revPBE+D3(BJ) predicts that a (11-20)-oriented trigonal In3GaN3As surface (P3m1, #156) (5.4 Å thick layer) has an electron affinity of 4.51 eV.

PBEsol predicts that the (10-10) surface of In6As3SbP2 (P31m) (6.4 Å film) has a mean distance to the nearest neighbour of 2.574 Å, a distance between the film's outermost nuclei of 4.845 Å and a shortest distance between two atoms of 2.496 Å.

vdW-DF predicts that a (100)-oriented monoclinic In2GaAl3As6 surface (C2/m, #12) (20.4 Å thick layer) has a density of states within about 0.2 eV of the Fermi level of 0.332 states/eV per atom.

SevenNet-0 (machine-learned potential) predicts that rhombohedral Y2CdP2Br2 (R3m, #160) has a formation energy of -1.22 eV/atom.

PBEsol predicts that a (10-10)-oriented hcp Cu surface (8.7 Å thick layer) has a mean distance to the nearest neighbour of 2.486 Å, a distance between the film's outermost nuclei of 7.134 Å and a shortest distance between two atoms of 2.462 Å.

PBE predicts that the (001) surface of BaAgO2 (Cmcm) (4.4 Å film) has an electron affinity of 4.05 eV.

PBEsol gives a (11-20)-oriented hexagonal AlVC2 surface (P6_3mc, #186) (4.9 Å thick layer) an electron affinity of 4.14 eV.

vdW-DF-cx predicts that a 2D sheet of alpha-MoO3 (Pnma, #62) (1-layer) has a hole mass (harmonic mean over directions) of 1.192 m_e.

PET-MAD-S 1.6 (machine-learned potential) predicts that the (010) surface of ZrP2 (Pnma) (7.0 Å film) has a surface energy of 1.32 J/m2.

r2SCAN predicts that a neutral zinc vacancy (VZn) (site 3 of 6) in trigonal Zn6SSe5 (P3m1, #156) (48-atom simulation cell) has a calculated gap between filled and empty levels of 0.000 eV.

PW91 predicts that Cl substituting for O in MnO (R-3m) (1 in 14) (remark: doubtful) has a net spin moment of the cell of 0.001 μB and a largest spin moment on one atom of 4.242 μB.

r2SCAN gives the (010) surface of HfZrSi2 (Pmc21) (5.2 Å film) a work function of 4.00 eV.

PBE+D3(BJ) gives InGa3Se4 (Pm) a bulk modulus of 30 GPa.

PBEsol gives a (100)-oriented tetragonal Tl2NiSnTe4 surface (I-42m, #121) (12.5 Å thick layer) (remark: doubtful) a spin polarisation near the Fermi level of -18.13 %.

PET-MAD-S 1.6 (machine-learned potential) predicts that orthorhombic KAgAlF5 (Pmmm, #47) has a volume of 15.0 Å³/atom.

LDA predicts that the (11-20) surface of sudburyite (PdSb) (P63/mmc) (4.1 Å film) has a work function of 4.37 eV.

PBEsol predicts that a (100)-oriented monoclinic Fe4Co surface (C2/m, #12) (3.5 Å thick layer) (remark: doubtful) has a density of states within about 0.2 eV of the Fermi level of 2.009 states/eV per atom.

LDA predicts that a (110)-oriented B2 RuAl surface (Pm-3m, #221) (8.4 Å thick layer) has a density of states within about 0.2 eV of the Fermi level of 0.848 states/eV per atom.

r²SCAN+D3(BJ) gives a sheet of Bi2OS2 (P4/nmm) (2 layers) an ionization potential of 5.09 eV.

PBE predicts that a (10-10)-oriented trigonal Ta2N surface (P-3m1, #164) (13.4 Å thick layer) has a density of states within about 0.2 eV of the Fermi level of 0.571 states/eV per atom.

r2SCAN predicts that a neutral P vacancy in InSnPBr (R3m) (28-atom cell) has a density of states within about 0.4 eV of the Fermi level of 0.281 states/eV per atom.

LDA predicts that orthorhombic CoPdNi4Si12 (Cmmm, #65) (remark: doubtful: it includes the strain energy of another functional's geometry) has a formation energy of -0.46 eV/atom.

LAK gives cubic AgCuNiAl (F-43m, #216) a density of states within about 0.4 eV of the Fermi level of 0.408 states/eV per atom.

PBEsol+D3(BJ) gives a neutral fluorine vacancy (VF) in ReO3-type AlF3 (32-atom simulation cell) a calculated widest gap near the Fermi level of 4.887 eV and a calculated gap between filled and empty levels of 1.252 eV. Experimentally, undoped AlF3 (R-3c) has a band gap of 11.0 eV (approximate value).

r²SCAN+D3(BJ) gives luzonite-type In0.75Ga0.25As (P-43m, #215) (remark: doubtful: it includes the strain energy of another functional's geometry) a formation energy of -0.37 eV/atom.

PBEsol predicts that rhombohedral ordered PbTe0.5S0.5 (R-3m, #166) has a formation energy of -0.44 eV/atom.

HSE06@PBE gives a (0001)-oriented α-quartz SiO2 surface (P3_221, #154) (5.5 Å thick layer) a calculated smallest direct gap of 5.392 eV. Experimentally, bulk SiO2 (P42/mnm) has an optical gap of 8.75 eV (single crystal, 290 K, optical absorption threshold).

r²SCAN+rVV10 predicts that a sheet of HfSnS2Se2 (P2/m) (2 layers) has a calculated band gap of 0.15 eV.

PBEsol gives the (0001) surface of hcp Ag (P63/mmc) (4.7 Å film) a mean distance to the nearest neighbour of 2.865 Å, a distance between the film's outermost nuclei of 2.360 Å and a shortest distance between two atoms of 2.865 Å.

PBEsol gives a neutral technetium vacancy (VTc) in tetragonal ThTc2Si2 (I4/mmm, #139) ((001) biaxial strain ε = +1.6% (indexed on the ordered crystal's axes), 25 atoms per cell) a density of states within about 0.4 eV of the Fermi level of 0.846 states/eV per atom.

PBE gives a (11-20)-oriented hexagonal Co2AsI surface (P-6m2, #187) (5.4 Å thick layer) a density of states within about 0.2 eV of the Fermi level of 0.822 states/eV per atom.

PBEsol gives a neutral germanium-on-silicon antisite (GeSi) (site 4 of 6) in orthorhombic ordered Ge0.4Si0.6 (Imm2, #44) (30-atom simulation cell) a mean outward shift of the defect site's first shell of neighbours of 0.038 Å and a largest shift of a host atom of 0.039 Å.